DFT results

Q: What does GGA-PBE give for ordered Mg0.2Zn0.8Te(11-20) surface [R3m, rhombohedral] (4.4 Å slab)?
A: The ionization potential is 5.51 eV.

Task: estimate the DFT-LDA result for NaTl-type LiZn [Fd-3m] (remark: doubtful: it includes the strain energy of another functional's geometry).
Answer: heat of formation -0.23 eV atom⁻¹

Q: What does GGA-PBEsol give for Hg substituting for Au in AuCuSn2 [P-3m1] (25% Hg) (remark: doubtful: differences from other cells or methods may come from unequal k-meshes, smearings or other settings)?
A: The D(E) averaged from about 0.4 eV below to about 0.4 eV above EF is 0.362 states/eV per atom.

Q: What does HSE06@PBE give for a 2D form of β-InSe (2 monolayers)?
A: The calculated smallest direct gap is 1.717 eV.
In the lab, bulk InSe (P63/mmc) shows a band gap of 1.28 eV.

Task: estimate the GGA-PBE result for substitutional O on the C site (OC) in B1 ZrC (1/16 substitution).
Answer: lattice parameter a 4.704 Å, mean distance between the dopant and its 6 nearest neighbours 2.396 Å and change in average atomic volume -0.331 %

Q: What does GGA-PBEsol give for BeSiP2 [R3m]?
A: The elastic modulus C33 is 192.1 GPa and the elastic modulus C44 is 61.65 GPa.

Q: What does PET-OMat-S (machine-learned potential) give for chalcopyrite MgGeP2?
A: The heat of formation is -0.32 eV atom⁻¹.

Task: estimate the TPSS result for ZrVTe8 [P422, tetragonal].
Answer: calculated band-gap energy 0.00 eV